Simulation summary

When tetragonal O4 Sn3 Zn1 in I4mm is calculated with PBE+D3(BJ) (remark: without LO-TO splitting), the ω_max(Γ) is 551 cm⁻¹.

When a sheet of S2 Zr1 (-1.5% uniaxial strain along a shortest lattice vector) is calculated with PET-MAD-S 1.6 (machine-learned potential), the elastic strain energy is 2.168 meV per atom and the σ2D (uniaxial, tensile positive) is -1.156 N/m.

When O1 Zn1 (P63mc) is measured, the volume is 11.90 Å³/atom (298 K, diffraction). We ran BLYP on O1 Zn1 and found that its cell volume per atom is 12.7 Å³/atom.

When trigonal Al2 N3 Y1 in P-3m1 is calculated with rSCAN, the cell volume per atom is 10.3 Å³/atom.

When rhombohedral Bi1 Li2 Nb1 O6 in R3 is calculated with DFT-LDA, the cell volume per atom is 11.3 Å³/atom.

When monoclinic Hf1 O6 Pb1 Sr2 in C2/m (on the lattice of Sr2HfRuO6) is calculated with DFT (PBE), the average nearest-neighbor distance ⟨dNN⟩ is 2.109 Å and the ⟨dNN⟩ (Pb site, 6-fold coordination) is 2.117 Å.

When tetragonal Br6 Cs1 K1 Pb2 in P4/mmm is calculated with PBE+D3, the computed lowest direct bandgap is 1.389 eV.

When monoclinic Nb1 O5 V1 in Cm (at 8 GPa) is calculated with DFT (PBEsol), the me* is 1.04 m₀.

We ran DFT (PBEsol) on a sheet of BN (+0.75% biaxial strain in its plane) (remark: without LO-TO splitting) and found that its ω_max(Γ) is 1325 cm⁻¹.

We ran DFT-LDA on orthorhombic C1 Cr1 S1 in Pmn21 (+0.8% biaxial strain in the (001) plane) and found that its computed energy band gap is 0.00 eV.

When rhombohedral Hg1 P2 Ru1 in R3m is calculated with SevenNet-l3i5 (machine-learned potential), the cell volume per atom is 20.8 Å³/atom.

We ran DFT (PBEsol) on rhombohedral ordered Ga0.5Al1.5O3 in R-3 and found that its total (electronic + ionic) dielectric constant is 10.3.

We ran rVV10 on hexagonal Mo1 Se2 Te2 W1 in P-6m2 (+1.5% uniaxial strain along [1-100]) and found that its lowest q = 0 optical phonon frequency ν_opt (minus sign if imaginary) is 21.18 cm⁻¹.

When NiAgCo2 in P4mm is calculated with EAM (force field), the cell volume per atom is 12.8 Å³/atom.

When rhombohedral C2 W1 Zr1 in R-3m is calculated with vdW-DF-C09, the computed energy band gap is 0.00 eV.

We ran DFT (PBE) on cubic Ag1 Br6 Rb2 Sc1 in Fm-3m (+3% biaxial strain in the (111) plane) and found that its computed energy band gap is 2.71 eV.